Calculated properties

compound	symmetry	case	theory	remark	result	experimental value
VFeAgF6	P42nm	-	PBE+U	-	cell parameter a 5.055 Å; unit cell dimension c 9.959 Å	-
Li2GeMoO6	R-3	-	PBEsol	-	low-frequency dielectric constant 44.9	-
NbScSr2O6	I4/m	+3% uniaxial deformation along [100], cell otherwise fixed	PBEsol	-	E(ε) − E(0) 8.440 meV atom⁻¹; tension-positive uniaxial stress 7.186 GPa	-
MnGaSr2O5F	Pmmm	-	HSE06	not the ground state	net magnetization 0.30 μB/atom	-
AlFe3YSi	P63/mmc	-	PBE	-	heat of formation -0.41 eV per atom	-
ordered In0.25Ga0.75S	P3m1	-	LDA	-	reciprocal of the direction-averaged inverse hole effective mass 0.305 mₑ	-
ReTiS4	P-6m2	-	rev-vdW-DF2	-	average DOS within approximately ±0.2 eV of the Fermi level 0.786 states/eV per atom	-
Al4Pt	Ccce	-	PET-OMat-S (machine-learned potential)	-	volume per atom 17.8 Å³/atom	-
W2Mo2S7Se	P3m1	-	PET-OMat-S+D3(BJ) (machine-learned potential)	-	volume per atom 17.8 Å³/atom	-
magnesium bromide	-	2D form	PBEsol	without LO-TO splitting	highest Γ-point phonon frequency 337 1/cm	-
KEuAu2Al2	Cm	-	PBE	-	volume per atom 24.3 Å³/atom	-
rocksalt germanium monosulfide	Fm-3m	-	PBEsol	-	incompressibility 72 GPa	GeS (alpha-SnS type, Pnma): bulk modulus = 40.7 GPa
gold(I) chloride	P42/ncm	-	LDA (VWN)	-	calculated VBM–CBM gap 1.69 eV	-
MoSSe	P-6m2	[11-20] axis strained uniaxially by -0.5%	GFN1-xTB (tight binding)	-	electron effective mass m* 0.81 mₑ	-
LaYAl2O6	R32	+2.4% uniaxial strain along [11-20]	r2SCAN	doubtful: the cells may differ in a second way, such as a distortion that only some of them made, so their differences needn't come from the stated change	reciprocal of the direction-averaged inverse hole effective mass 1.094 mₑ; E(ε) − E(0) 5.329 meV atom⁻¹	-
InAlGa2Y2N6	P1	-	HSE06@PBE	-	calculated VBM–CBM gap 3.21 eV	-
Al3YN4	Cmmm	-1.5% (001) biaxial strain	PBE	-	lowest Γ-point phonon frequency excluding acoustic modes (imaginary reported as negative) 154.2 1/cm; direction-averaged optical dielectric constant 6.831	-
Ti2Si3C5	R3m	-	PET-OMat-S (machine-learned potential)	-	Voigt–Reuss–Hill shear modulus 86.02 GPa; Young's modulus (Voigt–Reuss–Hill average) 222.6 GPa; elastic stiffness constant C11 335.9 GPa; elastic stiffness constant C12 90.83 GPa; elastic stiffness constant C13 104.5 GPa; elastic stiffness constant C33 349.4 GPa	-
2H-tin disulfide	P-3m1	+1.8% shear deformation between [1-100] and [0001]	LDA	-	calculated VBM–CBM gap 1.03 eV	unstrained SnS2 (hexagonal, P-3m1): band gap = 2.3 eV
CsPbSnCl5	Fmmm	-	LDA	doubtful: it includes the strain energy of another functional's geometry	heat of formation -1.49 eV per atom	-
α-molybdenum diboride	P6/mmm	+0.75% shear deformation between [0001] and [11-20]	PBEsol	doubtful: differences from other cells or methods may come from unequal k-meshes, smearings or other settings	lowest Γ-point phonon frequency excluding acoustic modes (imaginary reported as negative) 295.1 1/cm	-
Ta2O5	Pmmn	-	r2SCAN	-	volume per atom 13.8 Å³/atom	Ta2O5 (Pmmm): volume = 12.73 Å³/atom (diffraction)
Bi2LaLi3	P-3m1	-1% (0001) biaxial strain	PBEsol	-	volume per atom 23.3 Å³/atom	unstrained Bi2LaLi3 (P-3m1): volume = 24.06 Å³/atom (200 K, diffraction)
NiRuSi2	P21	-3% uniaxial deformation along [001], cell otherwise fixed	PBEsol	without LO-TO splitting	highest Γ-point phonon frequency 461 1/cm	-